CsTaMoSe2S2 (Pmm2)
functional: r²SCAN+rVV10
mass per unit volume: 6.09 g cm⁻³
decomposition energy ΔE_d (compound minus competing phases): -17 meV/atom
energy of cohesion: 5.01 eV per atom

ScNiP (Pnma), (112) surface, no spin
functional: DFT-r2SCAN
surface energy: 1.7 J/m^2

RhNiCsGe₂ (#119)
functional: DFT-r2SCAN
formation energy per atom: -0.3 eV per atom

Be₂TiC₂ (#164)
functional: DFT-r2SCAN
formation energy per atom: -0.5 eV per atom

BeZn₂Rb₂Se₄ (#72), ion: Zn, by: vacancy, directions: 1
functional: HSE06 (on a learned potential's structures, which DFT didn't relax again where its forces were small, with any size correction from that potential's own relaxations, and in HSE06's lattice)
HSE06 migration energy for vacancy-mediated Zn diffusion along the most favorable pathway: 0.43 eV

Th₂Ac₂O₇ (#227), (110) face
functional: r²SCAN+rVV10
remark: may be polar
surface energy: 1.3 J/m^2

Ta2Co3Si (P63/mmc), (11-20) surface
functional: DFT-r2SCAN
surface energy: 2.8 J/m^2

B₂SO₆ (#14), (001) face
functional: DFT-r2SCAN
surface energy: 0.1 J/m^2

Sr₈O₉ (#15)
functional: DFT-r2SCAN
computed band-gap energy: 3.9 eV

InHo₂Ge₂ (#127)
functional: DFT-r2SCAN
atomic volume: 22 Å³ per atom
experiment: volume 21.81 Å³/atom (120 K, diffraction)

P₂Te₃ (#14)
functional: r²SCAN+rVV10
total magnetic moment per atom: 0.0 μ_B/atom

Ni₁₇Ti₆Ge₄Si₃ (#107)
functional: DFT-PBEsol
bulk elastic modulus: 207 GPa